Crystal	Symmetry	System	Functional	Remark	Computed smallest direct gap [eV]	measured
2H-gallium antimonide	-	-	PBE+D4	doubtful: the gap is so narrow that the bands may be crossed or inverted	0.052	GaSb (P63mc): band gap = 0.84 eV (nanostructure, monochromated valence EELS onset)
ordered In₀.₅Ga₀.₅S₀.₂₅Se₀.₇₅	P3m1, No. 156	at 1 GPa	PBE+D2	-	0.638	-
W₂MoSi₆	C222, No. 21	-	HSE	-	1.044	-
MgBi₂TiO₆	R3̄, No. 148	-	GGA-PBEsol	-	2.470	-
sodium thioantimonite	R3c, No. 161	-	GGA-PBE	-	2.633	-
h-BN-type magnesium oxide	-	at 12 GPa	GGA-PBEsol	-	3.671	MgO (magnesia, Fm-3m) at ambient pressure: band gap = 7.8 eV
HfZr3O8	P-4m2	-	r²SCAN	-	4.705	-
ordered CsCl₀.₈I₀.₂	P4/mmm, No. 123	-	GW (G₀W₀@PBE)	-	6.320	-
wurtzite zinc telluride	-	+1% biaxial strain in (0001), no Poisson relaxation	GGA-PBE	-	1.027	ZnTe (P63mc): band gap = 2.3 eV (nanostructure, micro-photoluminescence of single nanowires at room temperature)
tungsten ditelluride	-	ultrathin sheet	HSE06@PBE	-	1.768	-
InAlPSb	Pmm2	-3% uniaxial strain along [001], other dimensions held	rSCAN	-	0.755	-
ordered Sn₀.₇₅Ge₀.₂₅O₂	P2, No. 3	-	PBEsol+U	-	1.056	-
ordered Sn₀.₅Si₀.₅Se₂	C2, No. 5	(010) biaxial strain, ε = -4.5%	GLLB-SC	-	1.755	-
ordered Ti₀.₅Zr₀.₅O₂	R3̄m, No. 166	cell parameters taken from HfZrO₄	LDA+U	-	2.118	unstrained Ti0.5Zr0.5O2 (alloy, Pbcn): band gap = 3.65 eV (diffuse reflectance at room temperature)
WMo3S8	Cm	+2% uniaxial strain along [010]	GW (G₀W₀@PBE)	-	1.710	-
rutile titanium dioxide	-	(001) biaxial strain, ε = +0.5%	PBE0	-	4.082	unstrained TiO2 (rutile, P42/mnm): smallest direct gap = 3.2 eV
Ba2ZrTiO6	Fm-3m	+1% uniaxial strain along [001]	HSE	-	3.818	-
α-BiB3O6	C2	-0.8% uniaxial strain along [001]	GGA-PBE	-	4.374	-
zinc-blende ZnSe	F-43m	-	GW (G₀W₀@PBE)	-	2.384	band gap = 2.6 eV (0 K)
CuPt-ordered GaAlAs2	R3m	-	GGA-PBE	-	0.921	-
Cd₂MgS₂Se	P3m1, No. 156	-	HSE	-	1.990	-
Al2PAs	P-4m2	-	GGA-PBEsol	-	1.333	-
Tl₃ClBr₂	P6̄m2, No. 187	(0001) biaxial strain, ε = -1.2%	GGA-PBE	-	2.161	-
BiSbS₃	R3m, No. 160	-	DFT-LDA	-	0.274	-